ordered ZnS₀.₅Se₀.₅ (space group P3m1) by Stillinger-Weber (force field) => volume per atom 21.4 Å³/atom
Co₃PdSi₄ (space group R3), at 4 GPa by DFT (PBE) => volume per atom 11.5 Å³/atom
ordered CaCd₀.₅Zn₀.₅O₂ (space group P4/mmm) by optB88-vdW => volume per atom 12.9 Å³/atom
Ta4WN5 (space group P-6m2), +2% uniaxial strain along [0001] by rev-vdW-DF2 => volume per atom 10.7 Å³/atom
2H-MoTe2 (space group P63/mmc) by rVV10 => volume per atom 26.6 Å³/atom [measured: volume 24.96 Å³/atom (diffraction)]
Cu4OCl2 (space group I4/mmm), at 6 GPa by DFT (PBEsol) => volume per atom 13.4 Å³/atom
ordered HgTe₀.₂₅Se₀.₂₅S₀.₅ (space group Cm) by Stillinger-Weber (force field) => volume per atom 27.8 Å³/atom
ordered Sc₀.₅In₀.₅N (space group P4/mmm) by DFT (PBEsol) => volume per atom 11.9 Å³/atom
AgNiTi2F11 (space group C2/m) by PBE+U => volume per atom 13.5 Å³/atom
ordered Sr₀.₅Ca₀.₅Zr₀.₅Ti₀.₅O₃ (space group I4̄) by rigid-ion Morse (force field) => volume per atom 12.7 Å³/atom
Mn5Ga3Al2 (space group C2/m) by MACE-MPA-0 (machine-learned potential) => volume per atom 13.6 Å³/atom
bcc Ba by PET-MAD-S 1.6 (machine-learned potential) => volume per atom 63.0 Å³/atom [measured: volume 62.50 Å³/atom (5 K, diffraction)]
InAl₂BN₄ (space group P3m1) by PET-MAD-S 1.6 (machine-learned potential) => volume per atom 10.6 Å³/atom
ordered AlP₀.₅Sb₀.₅ (space group P4/mmm) by SevenNet-0 (machine-learned potential) => volume per atom 20.1 Å³/atom
nitratine (NaNO₃), -0.5% uniaxial strain along [11-20] by r2SCAN meta-GGA => volume per atom 12.0 Å³/atom [measured: unstrained NaNO3 (R-3c): volume 12.48 Å³/atom (293 K, diffraction)]
ScTaB₂ (space group Pmn2₁) by DFT (PBEsol) => volume per atom 11.9 Å³/atom